Simulation summary

Formula  Space group  Case  experiment  Functional  Remark  Result
InAlO3  P63/mmc  -  -  PBEsol  -  lattice constant a 3.256 Å; lattice constant c 11.91 Å; density 5.767 g/cm³; mean distance to the nearest neighbour 1.940 Å; shortest distance from In to its first shell of neighbours 2.174 Å; longest distance from In to its first shell of neighbours 2.174 Å
KYTi2O6  P4/mmm  -  -  PBE  -  computed band gap 1.59 eV
Ta3Te4  C2/m  -  -  PBE  -  volume 24.1 Å³ per atom
CsAuCuCl3  Ama2  -1.6% uniaxial strain along [100]  -  PBE  -  energy relative to the unstrained cell 0.359 meV/atom; uniaxial stress, positive in tension -0.234 GPa
In5AlAs6  Cm  -3% uniaxial strain along [100]  -  PET-OMat-S (machine-learned potential)  -  energy relative to the unstrained cell 6.154 meV/atom; uniaxial stress, positive in tension -2.352 GPa
tetragonal PbTiO3  -  +1.5% uniaxial strain along [110]  unstrained PbTiO3 (tetragonal, P4mm): highest zone-centre phonon 794 cm⁻¹ (single crystal, A1(LO3) mode, Raman)  PBE  without LO-TO splitting  top optical phonon 746 cm⁻¹
Ti3P2Te3  P-62m  -  -  LDA  -  computed band gap 0.00 eV
V3In9Si  P63/mmc  -  -  PBE  -  lattice constant a 8.359 Å; lattice constant c 8.989 Å
Pb7S4Se3  R-3m  -  -  PBE  doubtful  mean electron mass 0.14 electron masses
Ta6GaPb  Pm-3  on the lattice of V6GaPb  -  PBE  -  density of states within about 0.2 eV of the Fermi level 1.181 states/eV per atom
IrRh  P4/mmm  -2.25% biaxial strain in the (001) plane  -  PBE  without LO-TO splitting  top optical phonon 212 cm⁻¹
MgZnW2O8  P2  -  -  PBE  -  mean electron mass 1.72 electron masses
ZrO2  P42/nmc  -2.4% biaxial strain in the (001) plane  unstrained ZrO2 (tetragonal, P42/nmc): highest zone-centre phonon 648 cm⁻¹ (powder, Raman spectroscopy)  PBE  without LO-TO splitting  top optical phonon 670 cm⁻¹
Ti3Hf2C2N3  Imm2  -  -  r²SCAN  -  lattice constant a 3.120 Å; lattice constant b 4.415 Å; lattice constant c 15.55 Å; density 8.786 g/cm³; mean distance to the nearest neighbour 2.168 Å; shortest distance from Hf to its first shell of neighbours 2.208 Å
rutile HfO2  P42/mnm  -3% uniaxial strain along [100]  unstrained HfO2 (P21/c): volume 11.53 Å³/atom (diffraction)  CHGNet 0.3.0 (machine-learned potential)  -  volume 12.6 Å³ per atom
InSc3O6  Cm  +1.2% biaxial strain in the (010) plane  -  PET-MAD-S 1.6 (machine-learned potential)  -  volume 12.5 Å³ per atom
GeSi3  P-4m2  -1.5% biaxial strain in the (100) plane  -  MACE-MPA-0 (machine-learned potential)  -  lowest optical phonon at the zone centre (negative if imaginary) 130.6 cm⁻¹
Ti3V2N5  Immm  -1.5% uniaxial strain along [100]  -  PET-MAD-S 1.6 (machine-learned potential)  -  volume 9.1 Å³ per atom
Ta2Nb2V2C5N  Pm  +2% biaxial strain in the (001) plane  -  LDA  -  density of states within about 0.4 eV of the Fermi level 0.445 states/eV per atom
RuNiCuAl3  P3m1  -  -  PBEsol  -  volume 12.6 Å³ per atom
Zn4SSe3  P3m1  -  -  r²SCAN  -  volume 21.9 Å³ per atom
LuYO3  P3m1  -  -  SevenNet-0 (machine-learned potential)  -  bulk modulus 152 GPa
PbSi3C2Ge2  Cm  +1% biaxial strain in the (001) plane, other dimensions held  -  GFN1-xTB (tight binding)  -  computed band gap 0.00 eV
PbCaHf2O6  P4/mmm  -  -  PBEsol  without LO-TO splitting  top optical phonon 855 cm⁻¹